1. Ti$_2$Ir (space group I4/mmm): r²SCAN volume per atom 15.2 Å³/atom
2. C12H12N2O16Yb2 (space group P-1): r2SCAN+rVV10 volume per atom 9.6 Å³/atom; vs experiment: volume 9.95 Å³/atom (298 K, diffraction)
3. Ba$_2$CuMgNi$_2$F$_{14}$ (space group P$\bar{1}$): r2SCAN+U volume per atom 12.6 Å³/atom
4. K$_3$USi$_2$O$_8$ (space group P$\bar{3}$m1): r2SCAN+U volume per atom 15.9 Å³/atom
5. Ni$_7$Pt$_5$ (space group C222): r²SCAN volume per atom 12.9 Å³/atom
6. C$_6$H$_5$O$_3$N (space group P2$_1$/m): r2SCAN+rVV10 volume per atom 9.4 Å³/atom; vs experiment: volume 9.91 Å³/atom (125 K, diffraction)
7. Na$_2$PaTi$_2$S$_6$ (space group C2/m): r²SCAN volume per atom 21.7 Å³/atom
8. TaRuS$_4$ (space group Amm2): r2SCAN+rVV10 volume per atom 18.6 Å³/atom